According to HSE06, HfTiAsP in P63mc, No. 186 (remark: doubtful: it includes the strain energy of another functional's geometry) has a formation enthalpy of -1.29 eV atom⁻¹. According to r2SCAN, In2Ga2P3Sb in Cmm2, No. 35 has a calculated min. direct gap of 0.364 eV. At the HSE06 level, TiWSe2Te2 in P3m1 (remark: doubtful: it includes the strain energy of another functional's geometry) shows a formation enthalpy of -0.63 eV atom⁻¹. At the PET-OMAD-S (machine-learned potential) level, Ta3NbRh4In2 in Amm2, No. 38 (+0.8% equibiaxial strain in (010)) shows an atomic volume of 16.7 Å³ per atom. According to TM, AlN in P42/mnm has a calculated min. direct gap of 3.913 eV. Experimentally, AlN (F-43m) has a smallest direct gap of 5.93 eV (film, spectroscopic ellipsometry). According to PET-OMAD-S (machine-learned potential), ordered Ta0.5Nb0.5N in Fmmm, No. 69 has an atomic volume of 12.5 Å³ per atom. According to PET-MAD-S 1.6 (machine-learned potential), InB4P3As2 in I-4m2, No. 119 has a formation enthalpy of -0.20 eV atom⁻¹. At the r2SCAN level, YVOSe2 in C2/m, No. 12 (P = 5 GPa) shows a magnetic moment per atom of 0.40 μ_B/atom. According to r2SCAN+D4, Be2CdZn2S5 in R3m has an atomic volume of 18.3 Å³ per atom. According to r2SCAN, AgTaCl6 in R-3, No. 148 (+1.5% equibiaxial strain in (0001)) (remark: without LO-TO splitting) has a highest-frequency Γ mode without LO–TO splitting of 376 cm⁻¹. According to MS2, MoNi2 in Fd-3m, No. 227 has a formation enthalpy of 0.00 eV atom⁻¹. At the PET-MAD-S 1.6 (machine-learned potential) level, Ga2AlN2As in P3m1, No. 156 shows a lowest ω_opt(Γ) (< 0 if imaginary) of 48.06 cm⁻¹. According to r2SCAN, LiAgIn2Se4 in I-4 has an electron band mass of 0.16 m_e. According to r2SCAN, Zn2LaInSi in I4mm has an out-of-plane (c-axis) ρλ product of 45.94 10⁻¹⁶ Ω m². According to PET-OMat-S+D3(BJ) (machine-learned potential), Sb2Se2Te in R3m, No. 160 (remark: without LO-TO splitting) has a highest-frequency Γ mode without LO–TO splitting of 191 cm⁻¹. According to AM05, aluminum orthoniobate (AlNbO4) in I-4m2, No. 119 (I-4m2 starting geometry) has an orientationally averaged effective hole mass (harmonic average) of 2.613 m_e. According to MACE-MPA-0 (machine-learned potential), MgZr3C in Pm-3m has an atomic volume of 19.4 Å³ per atom. According to LAK, Sc2TeS in P63/mmc has an atomic volume of 21.8 Å³ per atom. At the N12 level, VRuCoSi3 in R3m shows an atomic volume of 13.7 Å³ per atom. At the PBEsol+D3(BJ) level, zinc blende boron monophosphide in F-43m, No. 216 (shear strain of +3% between the [110] and [001] directions) (remark: without LO-TO splitting) shows a highest-frequency Γ mode without LO–TO splitting of 843 cm⁻¹. Experiment gives unstrained BP (zinc blende, F-43m) a highest zone-centre phonon of 794 cm⁻¹ (300 K, Raman scattering). According to HSE06, Cu2In in Cmcm, No. 63 (+1.5% equibiaxial strain in (001)) has an atomic volume of 15.7 Å³ per atom. According to r2SCAN, SrCaGaSbO6 in I-4, No. 82 has a D_calc of 5.821 g cm⁻³, an average nearest-neighbor distance ⟨d_NN⟩ of 2.080 angstrom, a unit-cell edge length a of 5.459 angstrom, a c of 7.949 angstrom, an average bond length from Sr to its 12 closest atoms of 2.771 angstrom and an average bond length from Ca to its 12 closest atoms of 2.763 angstrom. At the PBEsol level, AlInV2O8 in C2/m, No. 12 shows a speed of sound (shear waves, polycrystal) of 3.590 km s⁻¹ and a Debye characteristic temperature from elastic data of 517.0 K. At the r2SCAN level, ZrIrCoAl in F-43m, No. 216 (+2.4% equibiaxial strain in (001)) shows a lowest ω_opt(Γ) (< 0 if imaginary) of 152.8 cm⁻¹.